DFT results

| Crystal | Symmetry | System | Theory | Remark | Volume per atom [A^3/atom] | expt. |
|---|---|---|---|---|---|---|
| Ag2CuSb | Pmm2 | - | GGA-PBE | - | 18 | - |
| Al2Ga2PSb3 | Amm2 | at 0.5 GPa | PET-MAD-S 1.6 (machine-learned potential) | - | 27 | - |
| anhydrous sodium sulfate-V | - | - | GGA-PBEsol | - | 13 | volume 12.67 Å³/atom (diffraction) |
| SnGeSi2O8 | C2 | -1% uniaxial strain along [100] | SevenNet-l3i5 (machine-learned potential) | - | 16 | - |
| InGa4AlAs6 | P3m1 | - | PET-OMat-S (machine-learned potential) | - | 25 | - |
| Pb2TiSnO6 | Pmm2 | -1.5% biaxial strain in the (100) plane | GGA-PBE | - | 14 | - |
| ordered Sn0.625Ge0.125Si0.25 | Cm | - | GGA-PBE | - | 31 | - |
| Ni2NBr | P3m1 | - | PW91 | - | 15 | - |
| ordered W0.5Mo0.5Co3 | P-6m2 | at 15 GPa | GGA-PBE | - | 11 | - |
| La5AlO9 | P3m1 | - | SevenNet-l3i5 (machine-learned potential) | - | 15 | - |
| YSc2In3N6 | P4mm | P4mm order with 0% unlike pairs | GGA-PBEsol | - | 12 | - |
| In3NAs2 | P3m1 | - | MACE-MPA-0 (machine-learned potential) | - | 25 | - |
| GaAl2As3 | Imm2 | - | r²SCAN | - | 23 | - |
| Ti5CN4 | C2/m | - | GGA-PBEsol | - | 9 | - |
| B2 RuGa | - | - | WC | - | 14 | volume 13.64 Å³/atom (diffraction) |
| niobium monophosphide (NbP) | I4_1md | - | GGA-PBE | - | 16 | - |
| Hg2SbBr | R3m | - | LDA | - | 34 | - |
| InGa2Sb3 | Imm2 | - | GGA-PBE | - | 32 | - |
| Cd4S2SeTe | P3m1 | P3m1 order with 20% unlike pairs | MACE-MPA-0 (machine-learned potential) | - | 30 | - |
| Yb2SO | P4/mmm | -1% biaxial strain in the (001) plane | MACE-MPA-0+D3(BJ) (machine-learned potential) | - | 17 | - |
| Ba2CuTe3 | P-6 | at 8 GPa | PET-OMAD-S (machine-learned potential) | - | 33 | - |
| Eu3FeO | Pm-3m | -3% biaxial strain in the (110) plane | GGA-PBE | - | 23 | - |
| LiMg2Zn | Fm-3m | - | GGA-PBE | - | 18 | - |
| Li2ScBiS4 | C2/m | - | r²SCAN | - | 20 | - |
| Sb2Ga2PAs3 | R3m | - | GGA-PBE | - | 29 | - |
| Hf3Nb2N5 | R-3m | at 3 GPa | GGA-PBEsol | - | 11 | - |
| InGaAsSb | Pmm2 | +2.4% uniaxial strain along [100] | GGA-PBEsol | - | 29 | - |
| Lu3Co2Si3 | Cmcm | - | GGA-PBE | - | 17 | - |
| Ti4V3N7 | C2/m | +2% uniaxial strain along [100] | GGA-PBEsol | - | 9 | - |
| CaCd2As2 | P-3m1 | -1.5% biaxial strain in the (0001) plane | SevenNet-0 (machine-learned potential) | - | 25 | unstrained CaCd2As2 (P-3m1): volume 23.99 Å³/atom (diffraction) |
| CdCu2O3 | P3m1 | +0.8% biaxial strain in the (0001) plane | SevenNet-l3i5 (machine-learned potential) | - | 13 | - |
| α-manganese(II) telluride | P6_3/mmc | -3% uniaxial strain along [0001] | PET-OMat-S (machine-learned potential) | doubtful: it relaxed to a cell whose proportions differ from the given one's by over 8% | 23 | unstrained MnTe (P63/mmc): volume 25.08 Å³/atom (diffraction) |